formula  symmetry  system  method  remark  result  lab value
Sn3TeS2Se3  P3m1  -  HSE06+D3(BJ)  -  computed energy gap 0.0 eV  -
Pb$_{2}$SnSeTe$_{2}$  No. 5  -  HSE06  -  lattice parameter a 4.479 Å; b lattice parameter 6.357 Å; length of lattice vector c 13.58 Å; density ρ 7.449 g/cm3; mean nearest-neighbour distance 3.078 Å; mean Se–neighbor distance (6 nearest neighbors) 3.112 Å  -
Li4CuAsBrCl  Imm2  -  PET-OMat-S (machine-learned potential)  without LO-TO splitting  highest Γ-point phonon frequency 427 1/cm  -
Sc2HfZnN  P4/mmm  -  N12  -  volume 16 Å³/atom  -
In$_{2}$NP  No. 25  -  r2SCAN  -  formation enthalpy -0.1 eV/atom  -
Rb$_{3}$K$_{3}$OS$_{2}$  No. 42  -  DD-RSH-CAM  -  computed E$_{g}$ (direct) 3.552 eV  -
CdZn$_{4}$Se$_{2}$Te$_{3}$  No. 160  +2% uniaxial strain along [1-100]  HISS+SOC  -  computed E$_{g}$ (direct) 1.165 eV; strain energy 2.218 meV atom⁻¹; longitudinal stress in uniaxial tension (+) or compression (−) 1.307 GPa  -
InTe (indium(II) telluride)  No. 166  -2.4% biaxial strain in the (0001) plane  TASK  -  computed energy gap 1.3 eV  unstrained InTe (tetragonal TlSe-type, I4/mcm): band gap = 0.4 eV (77 K, scanning tunnelling spectroscopy)
Ga$_{5}$P$_{2}$As$_{2}$Sb  No. 119  -  r2SCAN  -  bulk elastic modulus 74 GPa  -
BeAg2GeS4  I-4  +1.12% shear strain between [110] and [001]  r2SCAN0+SOC  -  computed energy gap 3.6 eV  -
3R-molybdenum(IV) telluride  No. 160  -  rVV10  -  computed E$_{g}$ (direct) 1.004 eV  MoTe2 (P63/mmc): smallest direct gap = 1.06 eV (roughly, as the A exciton's energy, at an unstated temperature, by spectroscopic ellipsometry, on exfoliated multilayer flakes)
V$_{4}$MoAl  No. 123  -  r2SCAN  -  lattice parameter a 3.076 Å; length of lattice vector c 8.812 Å; density ρ 6.506 g/cm3; mean nearest-neighbour distance 2.588 Å; smallest first-neighbour distance of aluminum 2.666 Å; maximum first-shell bond length around aluminum 3.076 Å  -
ZnIn$_{4}$N$_{4}$S  No. 160  -2% biaxial strain in the (0001) plane  r2SCAN  without LO-TO splitting  highest Γ-point phonon frequency 618 1/cm  -
GeSiC  No. 156  at 12 GPa  GFN1-xTB (tight binding)  -  D(E) averaged from about 0.2 eV below to about 0.2 eV above E$_{F}$ 0.235 states/eV per atom  -
RbMgSbCl6  P312  -  PBEsol  -  elastic tensor component C$_{33}$ 14.76 GPa; elastic tensor component C$_{44}$ 6.50 GPa; ν (Hill average) 0.334; polycrystalline longitudinal sound velocity 2.982 km/s; polycrystalline transverse sound velocity 1.490 km/s; Debye temperature from elastic constants 158.0 K  -
ZnRu2B2  P4/mbm  -  MACE-MPA-0 (machine-learned potential)  doubtful: the cell is unstable against strain in DFT  elastic tensor component C$_{44}$ 116.0 GPa; ν (Hill average) 0.341; polycrystalline longitudinal sound velocity 6.854 km/s; polycrystalline transverse sound velocity 3.365 km/s; Debye temperature from elastic constants 519.2 K  -
NbNi$_{6}$Sn  No. 123  -  HSE06  -  bulk elastic modulus 201 GPa  -
Rb2PdAsP  P21/m  -2.4% biaxial strain in the (001) plane  r2SCAN  without LO-TO splitting  highest Γ-point phonon frequency 408 1/cm  -
hexagonal MnCoGe  P63/mmc  +1.6% biaxial strain in the (10-10) plane  AM05  -  magnetic moment per atom 1.1 μ_B/atom  unstrained MnCoGe (Ni2In type, P63/mmc): saturation moment per atom = 0.92 μB
NaCaP  No. 129  -  LDA  -  lowest zone-center optical phonon frequency (negative if imaginary) -61.11 1/cm  -
B$_{3}$Al$_{4}$P$_{3}$As$_{4}$  No. 160  -  PET-OMAD-S (machine-learned potential)  -  G$_{Hill}$ 50.41 GPa; VRH-averaged elastic modulus E 127.6 GPa; elastic tensor component C$_{11}$ 149.4 GPa; elastic tensor component C$_{12}$ 53.02 GPa; elastic tensor component C$_{13}$ 50.74 GPa; elastic tensor component C$_{33}$ 217.9 GPa  -
Mo2RhCu  Pmmm  on the lattice of Mo2RhPt  HISS  -  computed energy gap 0.0 eV  -
BaPtS  P63/mmc  -  PET-OMAD-S (machine-learned potential)  without LO-TO splitting  highest Γ-point phonon frequency 189 1/cm  -
V$_{3}$Al  No. 123  -  PBEsol  -  phonon-limited basal-plane resistivity at 300 K 25.86 μΩ·cm; phonon contribution to the c-axis resistivity at 300 K 64.36 μΩ·cm; electron-phonon interaction constant lambda 0.417; electronic mean free path at T = 300 K 3.897 nm  -
MoSe$_{2}$ (molybdenum(IV) selenide)  No. 205  -  r2SCAN  -  magnetic moment per atom 0.7 μ_B/atom  -
ZrTiNb$_{2}$N$_{4}$  No. 47  -  PBEsol  without LO-TO splitting  highest Γ-point phonon frequency 594 1/cm  -
HfWS2Te2  P-6m2  -  rVV10  -  G$_{Hill}$ 22.88 GPa; VRH-averaged elastic modulus E 58.39 GPa; elastic tensor component C$_{11}$ 130.4 GPa; elastic tensor component C$_{12}$ 40.81 GPa; elastic tensor component C$_{13}$ 14.54 GPa; elastic tensor component C$_{33}$ 47.81 GPa  -
NbWPt2  Pmmm  -  PBEsol  -  bulk resistivity at room temperature 18 μΩ·cm  -
AgCuBi  No. 12  -  r2SCAN  -  volume 22 Å³/atom  -
ZrIn$_{3}$  No. 139  -1.2% biaxial strain in the (001) plane  r2SCAN  without LO-TO splitting  highest Γ-point phonon frequency 196 1/cm  -
InAl$_{3}$P$_{3}$As  No. 156  -  r2SCAN+D3(BJ)  -  static k value 10  -
Zn$_{2}$Si  No. 166  -  PBEsol  -  D(E) averaged from about 0.2 eV below to about 0.2 eV above E$_{F}$ 0.304 states/eV per atom; ħω_p (directional average) 8.021 eV; ħω_p,ab 8.959 eV; c-axis Drude plasma frequency 5.701 eV; ρ$_{0λ}$ averaged over transport directions 9.282 10⁻¹⁶ Ω m²; resistivity–mean free path product in the basal plane 7.639 10⁻¹⁶ Ω m²  -